First-principles data

1. (1 0 1) rutile-type silicon(IV) oxide surface, film thickness 9.0 Å: HSEsol computed band gap 6.08 eV; vs measured: bulk SiO2 (P42/mnm): optical gap 8.75 eV (single crystal, 290 K, optical absorption threshold)
2. tetragonal cesium rubidium calcium chloride (CsRbCaCl4) (I4mm), (1 0 0) surface plane, film thickness 8.0 Å: DFT (PBEsol) ionization energy 5.96 eV
3. Sr2AuN (R3m), (11-20) surface, 7.6 Å film: HSE06 hybrid DFT surface energy 0.64 J/m2
4. tetragonal intermetallic IrPt4Pd3 (I4/mmm): HSE06 hybrid DFT (remark: doubtful: it includes the strain energy of another functional's geometry) formation energy 0.01 eV/atom
5. monoclinic NbWV2S5Te3 (Pm): rev-vdW-DF2 formation energy -0.74 eV/atom
6. monoclinic lanthanum yttrium nickel oxide (LaY3Ni4O10) (Pm): HSE06 hybrid DFT formation energy -2.56 eV/atom
7. Co2FeSi (Fm-3m), Sn substituting for Fe, 25% Sn: optB88-vdW density of states within about 0.4 eV of the Fermi level 0.914 states/eV per atom, spin polarisation near the Fermi level -53.34 %, net spin moment of the cell 17.24 μB, largest spin moment on one atom 2.874 μB
8. D022 vanadium trialuminide, Sr atom occupying a vanadium lattice site, on 1 of 9 sublattice sites: r²SCAN+SOC (remark: doubtful: it includes the strain energy of another functional's geometry) substitution energy 4.22 eV
9. tetragonal intermetallic Y2RuPt3Ga4 (P-4m2): r2SCAN meta-GGA density of states within about 0.4 eV of the Fermi level 0.474 states/eV per atom
10. (0 1 0) monoclinic intermetallic Ti2W surface (P2_1/m), film thickness 4.5 Å: r²SCAN+SOC work function 4.41 eV
11. tetragonal intermetallic Ti4Pt5Zn (P4/mmm): DFT (PBEsol) computed band gap 0.00 eV
12. La4SiP2Se (P-1): DFT (PBEsol) volume 27.5 Å³/atom
13. monoclinic titanium vanadium silicide (Ti2V3Si4) (P2_1/c), (1 0 0) surface plane, film thickness 12.1 Å: HSE06 hybrid DFT (remark: doubtful: it includes the strain energy of another functional's geometry) surface energy 2.22 J/m2
14. rhombohedral intermetallic CaPd4In2Sn (R-3m), neutral In-on-Pd antisite defect (14-fold site), 32-site supercell, all Δμ = 0 relative to the elemental phases: r2SCAN meta-GGA (remark: doubtful) formation energy 1.86 eV
15. monoclinic thallium copper hafnium selenide (Tl2Cu2HfSe4) (C2/m): r²SCAN+rVV10 computed widest gap near the Fermi level 0.400 eV, computed gap between filled and empty levels 0.400 eV
16. trigonal intermetallic La3In2Ga (P-3m1): r2SCAN meta-GGA formation energy -0.62 eV/atom
17. cubic nickel tin sulfide (Ni2SnS4) (Fd-3m): r²SCAN+rVV10 formation energy -0.42 eV/atom
18. Mg3Ir2CuIn3 (P-62m), (10-10) surface, 6.6 Å film: r²SCAN+D3(BJ)-ATM work function 4.06 eV
19. hexagonal Y5Ge3O (P6_3/mcm), Sc atom occupying an Y lattice site (8-fold site), on 1 of 20 sublattice sites: r2SCAN meta-GGA lattice constant a 8.412 Å, lattice constant c 6.252 Å, mean distance from the doped site to its 8 nearest neighbours 2.989 Å, change in volume per atom -1.053 %
20. Ga5AlN4P2 (R3), neutral Al-on-Ga antisite (next to 4 N), 24-atom cell: GW (G₀W₀@r²SCAN) computed widest gap near the Fermi level 1.721 eV, computed gap between filled and empty levels 1.721 eV
21. tetragonal magnesium cadmium zinc oxide (MgCdZn2O4) (P-42m), neutral missing Cd atom, cell size N_atoms = 32: r2SCAN meta-GGA net spin moment of the cell 2 μB, largest spin moment on one atom 0.332 μB
22. YPd2Au8, (100) film, about 7 Å thick (on the ordered crystal's own axes): HSE06 hybrid DFT work function 4.75 eV
23. monoclinic Ag4SbSe4 (C2/m): r2SCAN meta-GGA (remark: doubtful) density of states within about 0.2 eV of the Fermi level 0.268 states/eV per atom
24. orthorhombic scandium hafnium bismuth arsenide (Sc2Hf2BiAs) (Imma): r2SCAN meta-GGA volume 22.0 Å³/atom